Computed values

Within DFT-HSE06, Ga₂AlSbAs₂ (P3m1, no. 156) is found to have a calculated direct band gap of 0.653 eV. MgCd₂HgSe₄ (Pmm2, no. 25) (-1.5% uniaxial deformation along [010]) was studied in HSE06@PBE, where its calculated direct band gap equals 1.253 eV. SnSi₂ (Imm2, no. 44) (+1.12% shear, axes [010] and [001]) was studied in PBE0@PBE, where its calculated direct band gap equals 1.860 eV. CdZn₂SeTe₂ (P3m1, no. 156) was studied in DFT-r2SCAN, where its calculated direct band gap equals 0.622 eV. CdZnO₂ (P3m1, no. 156) ((0001)-plane biaxial strain: +0.5%) was studied in HSEsol, where its calculated direct band gap equals 1.336 eV. Within LDA (VWN), WMoSe₂Te₂ (P6̄m2, no. 187) is found to have a calculated direct band gap of 0.432 eV. Within DFT-PBE, InGaO₃ (R3c, no. 161) ((112̄0)-plane biaxial strain: -1.5%) is found to have a calculated direct band gap of 1.619 eV. Experiment gives unstrained InGaO3 (β-Ga2O3 type, C2/m) a band gap of 3.3 eV (approximate). SnGe₂Si₃N₈ (C2, no. 5) was studied in HSE06@PBE, where its calculated direct band gap equals 3.944 eV. Within GW (G₀W₀@PBE), rocksalt CaO is found to have a calculated direct band gap of 6.194 eV. Measurements on it find a smallest direct gap of 6.88 eV (NaCl type, single crystal, 2 K, direct gap at X point). smithsonite (ZnCO₃) was studied in DFT (LDA), where its calculated direct band gap equals 4.550 eV. Within PW91, 3C-SiC (F-43m) (+1.5% uniaxial strain along [110]) is found to have a calculated direct band gap of 4.469 eV. When unstrained SiC (cubic, F-43m) is measured, the smallest direct gap is 6.0 eV (300 K). Within DFT-PBE, Cd4ZnTe5 (Imm2) (-1% biaxial strain in the (001) plane) is found to have a calculated direct band gap of 0.656 eV. Measurements on unstrained Cd4ZnTe5 (alloy, F-43m) find a band gap of 1.57 eV (300 K, optical transmission cut-on). In₃GaO₆ (R3, no. 146) was studied in HSEsol, where its calculated direct band gap equals 2.965 eV. Within mBJ, Cd₂B₂O₅ (P1̄, no. 2) is found to have a calculated direct band gap of 4.708 eV. CuInC₂O₆ (R3̄, no. 148) was studied in DFT-PBEsol, where its calculated direct band gap equals 0.318 eV. Within B3LYP, Sr₂SnTiO₆ (P4/mmm, no. 123) (initial structure: P4/mmm) is found to have a calculated direct band gap of 4.042 eV.